## Sc4PtNi2Au (R-3m), (11-20) surface, 6.8 Å film
DFT-PBEsol results
density of states within about 0.2 eV of the Fermi energy: 0.653 states/eV per atom

## Al₂InC (P6₃/mmc, hexagonal)
DFT-r2SCAN results
density of states within about 0.2 eV of the Fermi energy: 0.131 states/eV per atom
Hill shear modulus: 64.11 GPa
Young's modulus E in the Hill approximation: 160.7 GPa
elastic stiffness coefficient c11: 264.0 GPa
elastic stiffness coefficient c12: 73.13 GPa
elastic stiffness coefficient c13: 16.55 GPa

## NiIrCr (010) (P2₁/m, monoclinic), film thickness 10.4 Å
DFT-r2SCAN results
density of states within about 0.2 eV of the Fermi energy: 0.907 states/eV per atom

## In₂MgSr₃ (110) (P4/mmm, tetragonal), film thickness 5.7 Å
DFT-PBEsol results
remark: doubtful: this method may have relaxed the cell to another structure than the given one
density of states within about 0.2 eV of the Fermi energy: 0.974 states/eV per atom

## Cu₂Pt₃ (101̄0) (P3̄m1, trigonal), film thickness 9.4 Å
DFT-r2SCAN results
density of states within about 0.2 eV of the Fermi energy: 0.853 states/eV per atom

## CuSr₂, slab cut parallel to the (110) plane, slab thickness of about 8 Å
optB88-vdW results
density of states within about 0.2 eV of the Fermi energy: 1.007 states/eV per atom

## Fe4Pd5 (I4/mmm)
DFT-PBEsol results
density of states within about 0.2 eV of the Fermi energy: 1.027 states/eV per atom
spin polarization near EF: -62.29 %
largest local spin magnetic moment μ_spin: 2.937 Bohr magnetons

## CuPt₃, slab cut parallel to the (110) plane, approximately 10 Å thick, {100} in cubic notation, with nickel replacing the outermost platinum
DFT-HSE06 results
density of states within about 0.2 eV of the Fermi energy: 0.348 states/eV per atom
spin polarization near EF: -15.01 %
largest local spin magnetic moment μ_spin: 1.102 Bohr magnetons

## Pd₂Sc₃ (P4/mmm, tetragonal)
vdW-DF3-opt2 results
density of states within about 0.2 eV of the Fermi energy: 1.085 states/eV per atom

## Rh₂Ca₂Sb (100) (C2/c, monoclinic), film thickness 9.6 Å
optPBE-vdW results
density of states within about 0.2 eV of the Fermi energy: 0.395 states/eV per atom

## MgSc2O (R3m), (11-20) surface, 4.8 Å film
DFT-PBEsol results
density of states within about 0.2 eV of the Fermi energy: 1.191 states/eV per atom

## In₅NiPd₄ (101) (P4/mmm, tetragonal), film thickness 12.6 Å
DFT-r2SCAN results
density of states within about 0.2 eV of the Fermi energy: 0.392 states/eV per atom

## RhRu (0001) (P3̄m1, trigonal), film thickness 17.1 Å
DFT-HSE06 results
density of states within about 0.2 eV of the Fermi energy: 0.833 states/eV per atom

## Sc3AgAl3Ge2 (P-62m), (10-10) surface, 11.7 Å film
DFT-r2SCAN results
density of states within about 0.2 eV of the Fermi energy: 0.495 states/eV per atom

## SnPd₂Sc₂ (R3̄m, rhombohedral)
DFT-HSE06 results
density of states within about 0.2 eV of the Fermi energy: 0.140 states/eV per atom

## Ni₄SrP₂ (001) (P4₂/mnm, tetragonal), film thickness 7.0 Å
vdW-DF-cx results
density of states within about 0.2 eV of the Fermi energy: 0.970 states/eV per atom

## AgCa₂ (100) (I4/mcm, tetragonal), film thickness 14.8 Å
HSEsol+SOC results
density of states within about 0.2 eV of the Fermi energy: 0.666 states/eV per atom

## VRh8 (I4/mmm), (100) surface, 8.0 Å film
DFT (LDA) results
density of states within about 0.2 eV of the Fermi energy: 1.231 states/eV per atom

## AlGa₂CuSr (100) (I4̄m2, tetragonal), film thickness 10.5 Å
r2SCAN+SOC results
density of states within about 0.2 eV of the Fermi energy: 0.460 states/eV per atom

## Ti5In6 (Immm), (001) surface, 19.8 Å film
DFT-PBEsol results
density of states within about 0.2 eV of the Fermi energy: 0.991 states/eV per atom

## Cu₂AgPt (112̄0) (R3̄m, rhombohedral), film thickness 6.8 Å
DFT-PBEsol results
remark: doubtful
density of states within about 0.2 eV of the Fermi energy: 0.472 states/eV per atom

## Ir₈W (001) (I4/mmm, tetragonal), film thickness 5.8 Å
DFT-r2SCAN results
density of states within about 0.2 eV of the Fermi energy: 1.210 states/eV per atom

## AlCu₆Y₂ (101̄0) (P3̄m1, trigonal), film thickness 13.9 Å
DFT-HSE06 results
remark: doubtful
density of states within about 0.2 eV of the Fermi energy: 0.452 states/eV per atom

## CrMo₄Ta₃ (110) (P4/mmm, tetragonal), film thickness 11.1 Å
DFT-r2SCAN results
density of states within about 0.2 eV of the Fermi energy: 0.720 states/eV per atom

## GaInAuCa (Cmc2₁, orthorhombic)
DFT (LDA) results
density of states within about 0.2 eV of the Fermi energy: 0.330 states/eV per atom

## ordered In₀.₈Ga₀.₂Te₀.₆Se₀.₄ (R3m, rhombohedral)
DFT-r2SCAN results
remark: doubtful
density of states within about 0.2 eV of the Fermi energy: 0.368 states/eV per atom

## Ti3C2N (Immm)
DFT (LDA) results
density of states within about 0.2 eV of the Fermi energy: 0.270 states/eV per atom

## CuCoTi₆ (100) (I4/mmm, tetragonal), film thickness 8.4 Å
r2SCAN+rVV10 results
density of states within about 0.2 eV of the Fermi energy: 1.187 states/eV per atom

## tetragonal Heusler CoRh₂Sb
DFT-HSE06 results
density of states within about 0.2 eV of the Fermi energy: 0.261 states/eV per atom
spin polarization near EF: -5.75 %
largest local spin magnetic moment μ_spin: 2.298 Bohr magnetons
measured: ordered moment = 2.24 μB (tetragonal D022 Heusler, single crystal, for Co, 10 K, single-crystal neutron diffraction)

## PdSrSb (P6̄m2, hexagonal)
DFT-HSE06 results
density of states within about 0.2 eV of the Fermi energy: 0.436 states/eV per atom
average electron speed at the Fermi level: 7.058 10⁵ m/s

## PdRuLaSi₂ (100) (I4̄m2, tetragonal), film thickness 8.2 Å
vdW-DF2 results
remark: doubtful
density of states within about 0.2 eV of the Fermi energy: 0.555 states/eV per atom

## Ru₆Ti₅As (001) (Immm, orthorhombic), film thickness 12.9 Å
BEEF-vdW results
density of states within about 0.2 eV of the Fermi energy: 0.672 states/eV per atom